First-principles data

Compound & Symmetry & System & Functional & Remark & Result & experimental value \\
\hline
SnPbSSe & Cm, no. 8 & - & vdW-DF3-opt1 & - & average volume per atom 25.9 Å^3/atom & - \\
NaLi2BiBr6 & R-3 & - & r²SCAN+D3(BJ)-ATM & - & average volume per atom 28.3 Å^3/atom & - \\
Cd$_5$MgS$_3$Se$_3$ & P3m1, no. 156 & - & PBEsol & doubtful & mean high-frequency relative permittivity 6.502; directionally averaged long-wavelength refractive index 2.550 & - \\
calcium zirconium trioxide & R3c, no. 161 & - & SevenNet-0+D3(BJ) (machine-learned potential) & - & average volume per atom 13.4 Å^3/atom & CaZrO3 (Pm-3m): volume 12.99 Å³/atom (diffraction) \\
CaBa & P4/mmm, no. 123 & - & HISS & - & calculated band-gap energy 0.00 eV & - \\
ZrSi3C4 & Amm2 & - & r²SCAN & - & lowest optical-branch frequency at the BZ center (negative for an imaginary mode) 156.7 cm^-1 & - \\
zinc monosulfide & P3m1, no. 156 & +2% biaxial strain in the (11-20) plane, other dimensions held & PBEsol & - & total (electronic + ionic) dielectric constant 9.5 & unstrained ZnS (sphalerite, F-43m): static permittivity 8.3 (at 10^12 Hz) \\
TaLaBa$_2$O$_6$ & C2/m, no. 12 & -3% biaxial strain in the (001) plane & GW (G0W0@HSE06) & - & calculated minimum vertical band gap 5.656 eV & - \\
FeGa2Te4 & P-42m & - & r²SCAN & not the ground state & lattice constant a 5.917 Å; c 6.144 Å; theoretical density 5.447 g/cc; mean nearest-neighbour (NN) spacing 2.636 Å; minimum first-shell coordination distance d$_{min}$ of Ga 2.648 Å; distance from Ga to its farthest first-shell neighbor 2.648 Å & - \\
Tl$_4$HgCd$_3$Cl$_4$ & I-42m, no. 121 & +2.4% biaxial strain in the (001) plane & r²SCAN & - & E$_{strained}$ − E$_{unstrained}$ 4.621 meV atom⁻¹; average in-plane stress (tensile positive) 1.011 GPa & - \\
CaMgAgAuZn & C2221 & - & r²SCAN & without LO-TO splitting & highest optical phonon frequency at Γ 250 cm^-1 & - \\
NbTi$_2$C$_2$Si & P6$_3$mc, no. 186 & - & PBEsol & - & average volume per atom 12.0 Å^3/atom & - \\
Cd2HfO4 & C2/m & - & HSE06 & doubtful: two programs disagree under PBEsol & distance from O to its farthest first-shell neighbor 2.267 Å & - \\
SnCl3Br & Pmn21 & - & r²SCAN+D3(BJ) & - & lattice constant a 7.776 Å; b lattice parameter 6.702 Å; c 6.315 Å; theoretical density 3.077 g/cc; mean nearest-neighbour (NN) spacing 2.330 Å & - \\
In$_4$SnSe$_7$ & P-3m1, no. 164 & - & r²SCAN+rVV10 & - & lattice constant a 3.998 Å; c 22.26 Å; theoretical density 6.096 g/cc; mean nearest-neighbour (NN) spacing 2.751 Å & - \\
HfSeH2 & R3m & -2.25% biaxial strain in the (0001) plane, other dimensions held & rev-vdW-DF2 & without LO-TO splitting & highest optical phonon frequency at Γ 1524 cm^-1 & - \\